Computed values

La₅Ga₄Al in P4/mmm, neutral Al monovacancy (V_{Al}), calculated in a cell of 40 atoms | DFT-r2SCAN | average DOS within approximately ±0.4 eV of the Fermi level: 0.661 states/eV per atom
(010)-oriented HfTi₃Ga₂ surface in Pmc2₁, 8.3 Å thick film | rev-vdW-DF2 | vacuum work function: 4.35 eV
(112̄0)-oriented Mg₂Cd₃SSe₄ surface in R3m, 6.3 Å thick film | DFT-HSE06 | computed E_gap: 2.82 eV
W₂Ir₉Ni in P4/mmm, neutral W monovacancy (V_{W}), calculated in a cell of 48 atoms | DFT-PBEsol | average DOS within approximately ±0.4 eV of the Fermi level: 0.870 states/eV per atom
LaTaN₂O in P2₁/m | r2SCAN+D3(BJ)-ATM | me*: 0.69 m₀
BaAg3Sn in I4mm | DFT-PBEsol | E_f: -0.27 eV/atom
(110)-oriented SrCa₂Au₃ surface in P4/mmm, 5.1 Å thick film | DFT-PBEsol (remark: doubtful) | average DOS within approximately ±0.2 eV of the Fermi level: 0.768 states/eV per atom
BaMn₃As₃ in P6₃/m | DFT-r2SCAN (remark: doubtful: it relaxed to a cell whose proportions differ from the given one's by over 8%) | average DOS within approximately ±0.4 eV of the Fermi level: 0.626 states/eV per atom | spin polarization ratio near the Fermi energy: -8.28 % | max. atomic spin moment ms: 3.910 Bohr magnetons
PrC₃O₆H₃ in R3m, neutral O monovacancy (V_{O}) (2-fold site), calculated in a cell of 26 atoms | DFT-r2SCAN | total spin moment per cell: 4 Bohr magnetons | max. atomic spin moment ms: 1.857 Bohr magnetons
BaPd₅Ga₂ in Immm, Au substitutional on Pd (Au_{Pd}) (9-fold site), sublattice concentration 1/20 | DFT-PBEsol | average DOS within approximately ±0.4 eV of the Fermi level: 0.347 states/eV per atom
PdFeOTe in P4/nmm | rMS-RPBEl (remark: doubtful: it includes the strain energy of another functional's geometry) | E_f: -0.47 eV/atom
delafossite ScCuO2 in R-3m | DFT-HSE06 | computed maximum gap around the Fermi energy: 3.628 eV | computed energy separation between the highest filled and lowest empty states: 3.628 eV; vs lab value: optical gap = 3.88 eV (3-layer polytype, powder, UV-vis absorption spectra)
Nb4CrSi3 in I4/mcm, (101) surface, 8.8 Å film | DFT-HSE06 (remark: doubtful: it includes the strain energy of another functional's geometry) | specific surface energy: 2.53 J/m2
(110)-oriented Hf₃Mn₂Ag surface in P4/mmm, 4.4 Å thick film | PBEsol+SOC | specific surface energy: 1.97 J/m2
Hf₃Ti₂In, (010) surface slab, ~13 Å thick ({110} of the parent tetragonal lattice), outermost Ti replaced by Zr | DFT-r2SCAN | computed E_gap: 0.00 eV
ZrCuGa in P6̄m2, neutral antisite Ga on the Zr sublattice (Ga_{Zr}) (site 2 of 2), calculated in a cell of 36 atoms | DFT-r2SCAN | average DOS within approximately ±0.4 eV of the Fermi level: 0.431 states/eV per atom